Computed values

We ran DFT (r2SCAN) on orthorhombic Pd5NiGe3 (No. 38) (ε_biax = -2.4% in the (001) plane) and found that its N(E) within ~0.2 eV of EF is 0.222 states/eV per atom, its energy difference ΔE with respect to the unstrained lattice is 9.726 meV/atom and its mean in-plane stress (negative in compression) is -4.436 GPa. When orthorhombic Fe2PtNiB2 (No. 42) is calculated with DFT (PBE), the D_calc is 10.72 g/cm³, the average nearest-neighbor distance is 2.202 Å, the lattice parameter a is 4.393 Å, the lattice parameter b is 7.265 Å, the c-axis lattice parameter is 7.512 Å and the average distance from the Pt site to its 15 nearest neighbors is 2.583 Å. When hexagonal Dy2Co3Zn3Ge3 (No. 189) is calculated with DFT (PBE), the formation enthalpy is -0.36 eV atom⁻¹. When monoclinic In5NAs4 (No. 8) is calculated with SevenNet-l3i5 (machine-learned potential) (remark: without LO-TO splitting), the ω_max(Γ) is 382 cm^-1. When rhombohedral InAlO3 (No. 161) is calculated with MACE-MPA-0 (machine-learned potential), the C44 is 84.41 GPa. When a sheet of Zr4S5Se3 (+3.2% biaxial strain in its plane) is calculated with DFT (r2SCAN), the hole eff. mass (directional harmonic avg.) is 0.257 m_0. When trigonal LaAgOS (No. 156) is calculated with DFT (PBE), the lowest q = 0 optical phonon frequency ν_opt (minus sign if imaginary) is 15.80 cm^-1. When rhombohedral Bi2CoAlO6 (No. 146) is calculated with DFT (r2SCAN), the formation enthalpy is -1.77 eV atom⁻¹. When VTaSi2 (Pmmm) is calculated with DFT-LDA, the lattice parameter a is 3.353 Å, the lattice parameter b is 3.767 Å, the c-axis lattice parameter is 4.387 Å, the D_calc is 8.632 g/cm³ and the average nearest-neighbor distance is 2.522 Å. When trigonal SrCa2F6 (No. 164) (ε_biax = -2.4% in the (0001) plane) is calculated with DFT (PBEsol), the energy difference ΔE with respect to the unstrained lattice is 6.733 meV/atom and the mean in-plane stress (negative in compression) is -3.245 GPa. When monoclinic Pb3Ti2SnO9 (No. 8) (-3% strain applied along the [001] axis) is calculated with HSEsol, the calculated Eg^dir is 3.389 eV. When AuSn8Sb (C222) (-1.6% biaxial strain in the (001) plane) is calculated with PET-OMAD-S (machine-learned potential), the V/N is 26.3 Å^3/atom. We ran DFT (r2SCAN) on LiCuCrF6 (P42nm) and found that its highest spin magnetic moment among all atomic sites is 2.850 μ_B. We ran DFT (PBE) on trigonal H2Sb2HfO6 (No. 164) and found that its hole eff. mass (directional harmonic avg.) is 2.168 m_0. We ran DFT (PBE) on ScAlN2O8 (C2) (remark: doubtful) and found that its hole eff. mass (directional harmonic avg.) is 5.173 m_0. When wurtzite AlN (No. 186) (ε_biax = -1.6% in the (10-10) plane) is calculated with r²SCAN+D3(BJ), the V/N is 10.1 Å^3/atom. In experiments on unstrained AlN (P63mc), the volume is 10.43 Å³/atom (diffraction). We ran SevenNet-0+D3(BJ) (machine-learned potential) on MgHg3Te4 (Pm) and found that its V/N is 34.7 Å^3/atom. When trigonal SrCeO3 (No. 156) (-4.5% biaxial strain in (0001), no Poisson relaxation) is calculated with DFT (PBE) (remark: without LO-TO splitting), the ω_max(Γ) is 523 cm^-1. When SiO2 (Ima2) (-3.6% biaxial strain in the (001) plane, other dimensions held) is calculated with non-SCC DFTB (tight binding), the energy difference ΔE with respect to the unstrained lattice is 17.15 meV/atom and the mean in-plane stress (negative in compression) is -4.506 GPa. When hexagonal diamond Si (No. 194) (ε_biax = -1% in the (10-10) plane) is calculated with spline MEAM (force field) (remark: without LO-TO splitting), the ω_max(Γ) is 522 cm^-1. Experiment gives unstrained Si (4-layer polytype, P63/mmc) a highest zone-centre phonon of 516 cm⁻¹ (powder, Raman at room temperature). When omega-phase Ti is calculated with DFT (PBE), the ρλ figure of merit for basal-plane transport is 15.74 10⁻¹⁶ Ω m² and the bulk resistivity × MFP, c direction is 17.79 10⁻¹⁶ Ω m². We ran DFT (r2SCAN) on orthorhombic FeCoPdAu (No. 47) and found that its calculated bandgap energy is 0.00 eV. We ran r²SCAN+rVV10 on hexagonal CrN (No. 187) (with the lattice vectors of WN) and found that its net spin moment is 0.51 μ_B/atom. We ran DFT (PBE) on monoclinic AgAlSSe (No. 9) (ε_biax = +1.5% in the (010) plane) and found that its V/N is 23.7 Å^3/atom. We ran PET-OMAD-S (machine-learned potential) on orthorhombic Hf2Zr2CN3 (No. 44) (ε_biax = -2% in the (010) plane) and found that its V/N is 11.4 Å^3/atom. We ran GFN1-xTB (tight binding) on orthorhombic In3P2As (No. 44) and found that its VRH shear modulus G is 20.51 GPa, its E_Hill is 55.44 GPa, its νH is 0.352, its hardness (Vickers, empirical estimate) is 3.096 GPa, its longitudinal sound velocity vl (polycrystalline) is 4.264 km s⁻¹ and its transverse sound velocity vt of the polycrystalline aggregate is 2.039 km s⁻¹. We ran hybrid DFT (HSE06) on cubic B4SbP3 (No. 215) (remark: doubtful: the step to a band edge, which was taken from another method's bands, may not hold here) and found that its calculated bandgap energy is 1.64 eV. We ran DFT (r2SCAN) on TiNi2In (Fm-3m) (+0.75% biaxial strain in the (001) plane) and found that its D_calc is 8.270 g/cm³, its average nearest-neighbor distance is 2.634 Å, its shortest In–neighbor distance in the first coordination shell is 2.634 Å, its d_max from In to its first coordination shell is 2.634 Å and its strain component in the direction normal to (001) is -1.001 %. We ran PBE+D3(BJ) on cubic CdCl2 (No. 225) and found that its V/N is 23.0 Å^3/atom. When CdCl2 (R-3m) is measured, the volume is 24.94 Å³/atom (diffraction). When FeVO4-II is calculated with DFT (PBEsol), the net spin moment is 0.80 μ_B/atom. When hexagonal InScAsI (No. 187) (under an applied pressure of 2 GPa) is calculated with rev-vdW-DF2, the N(E) within ~0.2 eV of EF is 0.522 states/eV per atom. We ran rev-vdW-DF2 on Bi2CoNiO6 (P4mm) (-2% uniaxial strain along [001]) and found that its mean ε_trans is 0.431 %.